Computed values

According to DFT-PBE, layered perovskite Sr2RuO4 has a density of states within about 0.4 eV of the Fermi level of 0.488 states/eV per atom.
At the DFT (LDA) level, the (110) surface of zircon-type YAsO4 [I41/amd, #141] (10.0 Å thick layer) shows a calculated band gap of 3.51 eV.
At the PW91 level, ordered Al0.5In0.5P0.25As0.75 [Amm2, #38] shows a calculated band gap of 0.68 eV.
According to DFT-PBEsol, the (110) surface of zinc blende AlAs (14.1 Å thick layer) has a surface energy of 0.81 J/m2.
According to DFT-PBE, the (110) surface of WGeSi [I4mm, #107] (9.2 Å thick layer) has a density of states within about 0.2 eV of the Fermi level of 0.585 states/eV per atom.
At the DFT-PBE level, the (10-10) surface of Hf2TiCN2 [P-3m1] (11.0 Å film) shows a calculated band gap of 0.00 eV.
According to r²SCAN+rVV10, Ge2SeTe [Pmc21] has a lattice constant a of 3.981 Å, a lattice constant b of 4.597 Å, a lattice constant c of 11.44 Å, a density of 5.584 g/cm³, a mean distance to the nearest neighbour of 2.600 Å and a mean spacing of the layers of 5.718 Å.
At the DFT-PBEsol level, a 2D slab of ordered Sn0.5Ge0.5Te0.25Se0.75 (remark: doubtful) shows an ionization potential of 4.10 eV.
According to PBE+D4, ordered Li2S0.5Se0.5 [R-3m, #166] has a volume of 16.4 Å³/atom.
According to LAK, a neutral zirconium-site vacancy in cubic perovskite BaZrO3 (40-atom simulation cell) (remark: doubtful: the moment doesn't fit the electron count, so bands are partly filled on this k-mesh) has a net spin moment of the cell of 3.331 μB and a largest spin moment on one atom of 0.437 μB.
At the HSE06@PBE level, SnSSe [Cm, #8] shows a calculated band gap of 1.43 eV. In experiments on SnSSe (alloy, P-3m1), the band gap is 1.59 eV (nanostructure, diffuse reflectance).
At the DFT-PBEsol level, copper incorporated on the platinum sublattice (next to 4 Ge, 4 Pt and 2 Si) in ordered PtGe0.5Si0.5 [Pmc21, #26] (1 out of 16) shows a density of states within about 0.4 eV of the Fermi level of 0.274 states/eV per atom.
According to GLLB-SC, BaPbS2 [R-3m, #166] has an electron effective mass of 0.34 m_e.
At the DFT (LDA) level, the (001) surface of AlPO4 [P21, #4] (13.4 Å thick layer) shows an electron affinity of 3.61 eV.
According to optB88-vdW, the (010) surface of Ge5SSe2Te2 [Cm] (4.0 Å film) has a calculated smallest direct gap of 1.394 eV.
At the DFT-PBEsol level, PdPtSe2S2 [P-1, #2] shows an electron effective mass of 0.55 m_e.
At the PW91 level, face-centered cubic Ir shows a density of states within about 0.4 eV of the Fermi level of 0.872 states/eV per atom.
At the DFT-PBE level, cuprite (Cu2O) shows a formation energy of -0.42 eV/atom. In the lab, it shows a formation enthalpy of -166.7 kJ/mol (cubic, 298 K).
At the HSE06@PBE level, the (11-20) surface of hexagonal diamond Si [P63/mmc, #194] (5.7 Å thick hydrogen-passivated film) shows an ionization potential of 5.63 eV.
According to DFT-PBE, the (11-20) surface of ordered In0.5Al0.5P [P3m1, #156] (6.0 Å thick layer) has an ionization potential of 5.57 eV.
According to DFT-PBEsol, silver incorporated on the thallium sublattice in Mo3TlSe3 [P63/m, #176] (1 out of 4) has a substitution energy of 1.33 eV.
According to HSEsol, a neutral thorium-site vacancy in ThTe2I2 [C2/m, #12] (30-atom simulation cell) has a calculated widest gap near the Fermi level of 1.062 eV.
According to PBEsol+D3(BJ), a 2D slab of ordered Cd0.75Hg0.25Cl1.25Br0.75 [Cm, #8] (1 layer thick) (remark: doubtful: it includes the strain energy of another functional's geometry) has a formation energy of -0.96 eV/atom.
According to DFT-PBE, HfSn5C6 [P31m, #157] has a density of 7.108 g/cm³, a mean distance to the nearest neighbour of 2.191 Å, a lattice constant a of 6.241 Å, a lattice constant c of 5.847 Å, a mean distance from Sn to its 4 nearest neighbours of 2.207 Å and a mean distance from Hf to its 4 nearest neighbours of 2.179 Å.
At the DFT-PBE level, a neutral hydrogen interstitial defect in β-MoSi2 [P6222, #180] (27-atom simulation cell) shows a calculated gap between filled and empty levels of 0.000 eV.
According to revPBE, the (001) surface of CoWP [Pnma, #62] (10.0 Å thick layer) has a density of states within about 0.2 eV of the Fermi level of 0.640 states/eV per atom.
According to WC, Mg8SiGe3 [Pm-3m] has a hole mass (harmonic mean over directions) of 0.177 m_e, a shear modulus (Hill average) of 46.27 GPa, a Young's modulus (Hill average) of 108.8 GPa, a highest zone-centre vibration of the computed cell of 346.4 cm⁻¹, an energy of mixing from Mg2Ge and Mg2Si in the Fm-3m structure of 0.056 meV/atom and a Poisson's ratio (Hill average) of 0.176.
According to PW91, a (001) film of Y2Al3As2 (about 14 Å thick (on the ordered crystal's own axes)) has a density of states within about 0.2 eV of the Fermi level of 0.337 states/eV per atom.
According to rev-vdW-DF2, a 2D slab of BN [Fmm2, #42] (3 ML) has a mean distance to the nearest neighbour of 1.449 Å, a height between the outermost atoms of 6.617 Å and a mean spacing of the layers of 3.308 Å.
At the DFT-PBEsol level, N substituting for O (next to 4 Li and 2 Ti) in LiTiO2 [P4/mmm] (1 in 16) (remark: doubtful: it includes the strain energy of another functional's geometry) shows a substitution energy of 2.81 eV.
At the PBE+D3(BJ) level, chlorine incorporated on the sulfur sublattice (next to 3 Ta) in TaWS4 [P-6m2, #187] (25% Cl substitution) (remark: doubtful: the average over energy may be far from the value at the Fermi level itself, and can even change the other way) shows a density of states within about 0.4 eV of the Fermi level of 0.025 states/eV per atom.
At the DFT-r2SCAN level, Se substituting for As in a sheet of In2AsBi (25% Se) shows a height between the outermost atoms of 3.740 Å, a mean distance from the doped site to its 4 nearest neighbours of 2.857 Å and a change in area per atom of 4.201 %.